Simulation summary

Stillinger-Weber (force field) run on β-mercury sulfide in F-43m, cubic finished: compression modulus = 69 GPa [experiment: HgS (cinnabar, P3121): bulk modulus = 19.4 GPa (diamond-anvil powder XRD)]
MACE-MPA-0+D3(BJ) (machine-learned potential) run on Ba2SrSn3O9 in Cmmm finished: compression modulus = 142 GPa
EAM (force field) run on Ag1 Co1 in P-6m2, hexagonal finished: compression modulus = 143 GPa
PET-OMat-S (machine-learned potential) run on Al3 N2 P1 in Imm2, orthorhombic finished: compression modulus = 137 GPa
PET-MAD-S 1.6 (machine-learned potential) run on Na4LiF5 in I4/mmm finished: compression modulus = 56 GPa
DFT-PBEsol run on Bi1 K2 O6 Ta1 in Fm-3m, cubic finished: compression modulus = 152 GPa
DFT-PBEsol run on Mo1 Ti1 in Cmmm, orthorhombic finished: compression modulus = 190 GPa
PET-OMat-S (machine-learned potential) run on La1 Mo2 V1 in P2/m, monoclinic finished: compression modulus = 87 GPa
DFT-PBE run on Pt1 Ru5 in P-6m2, hexagonal finished: compression modulus = 297 GPa
MACE-MPA-0 (machine-learned potential) run on C6 Nb5 Si1 in P31m, trigonal finished: compression modulus = 228 GPa
DFT-PBEsol run on Al1 Ga1 In1 P3 in Imm2, orthorhombic finished: compression modulus = 79 GPa
PET-OMAD-S (machine-learned potential) run on Hf1 O8 Ti1 W2 in Cmm2, orthorhombic finished: compression modulus = 241 GPa
DFT (r2SCAN) run on fcc lanthanum in Fm-3m, cubic finished: compression modulus = 22 GPa [experiment: bulk modulus = 23.1 GPa (fcc)]
SevenNet-0 (machine-learned potential) run on Cu2 Mg1 S2 Se1 in P3m1, trigonal finished: compression modulus = 63 GPa
PET-OMat-S (machine-learned potential) run on SnWO5 in Pm finished: compression modulus = 119 GPa
DFT-PBE run on H1 O1 Y1 in Fddd, orthorhombic finished: compression modulus = 102 GPa
EAM (force field) run on Mo2 Pd3 in Cmcm, orthorhombic finished: compression modulus = 147 GPa
PET-MAD-S 1.6 (machine-learned potential) run on Al1 Bi2 Ga1 in P-4m2, tetragonal finished: compression modulus = 44 GPa
MACE-MPA-0 (machine-learned potential) run on Bi1 Ga1 In1 P1 in P3m1, trigonal finished: compression modulus = 41 GPa
MACE-MPA-0 (machine-learned potential) run on hexagonal-diamond germanium finished: compression modulus = 77 GPa [experiment: Ge (Fd-3m): bulk modulus = 75.2 GPa (single crystal, 298 K, from single-crystal stiffnesses)]
DFT-PBEsol run on Li2NiH4 in I4/mmm, on the lattice of Li2PdH4 finished: compression modulus = 21 GPa
PET-MAD-S 1.6 (machine-learned potential) run on Ga3 P1 Sb2 in Imm2, orthorhombic finished: compression modulus = 56 GPa
MACE-MPA-0 (machine-learned potential) run on Hg1 Lu1 V1 in Fmm2, orthorhombic finished: compression modulus = 54 GPa
PET-MAD-S 1.6 (machine-learned potential) run on W2V3C5 in I-4m2 finished: compression modulus = 224 GPa
DFT-PBEsol run on SiSn in Imm2 finished: compression modulus = 60 GPa
rVV10 run on 2H-cadmium iodide finished: compression modulus = 21 GPa [experiment: bulk modulus = 18.04 GPa (CdI2 type, 298 K, isothermal, Hill average from single-crystal constants, Brillouin scattering)]
MACE-MPA-0 (machine-learned potential) run on N3 Si1 Zr2 in P-3m1, trigonal finished: compression modulus = 243 GPa
MACE-MPA-0 (machine-learned potential) run on tungsten tetraboride (WB4) in Immm, orthorhombic finished: compression modulus = 263 GPa [experiment: WB4 (hexagonal hP10, P63/mmc): bulk modulus = 262.5 GPa (single crystal, 295 K, single-crystal X-ray diffraction under pressure to 54 GPa)]
PET-OMAD-S (machine-learned potential) run on Ge3 H1 Sr5 in I4/mcm, tetragonal finished: compression modulus = 32 GPa
PET-OMat-S (machine-learned potential) run on C1 Ge3 in P-6m2, hexagonal finished: compression modulus = 61 GPa
PBE+D3(BJ) run on β-GaS in P63/mmc, on the lattice of GaSe finished: compression modulus = 13 GPa [experiment: unstrained GaS (P63/mmc): bulk modulus = 37 GPa]
r2SCAN+D3(BJ)-ATM run on HfSiO4 in Cmmm finished: compression modulus = 269 GPa